First-principles data

With MACE-MPA-0 (machine-learned potential), we obtain for ordered Cd₀.₅Zn₀.₅O (P3m1, no. 156) (-0.5% axial strain in the [11̄00] direction) an atomic volume of 14.6 A^3/atom.
Experimentally, PdTe (P63/mmc) has a volume of 21.17 Å³/atom (diffraction). With PBEsol, we obtain for PdTe (F4̄3m, no. 216) an atomic volume of 26.3 A^3/atom.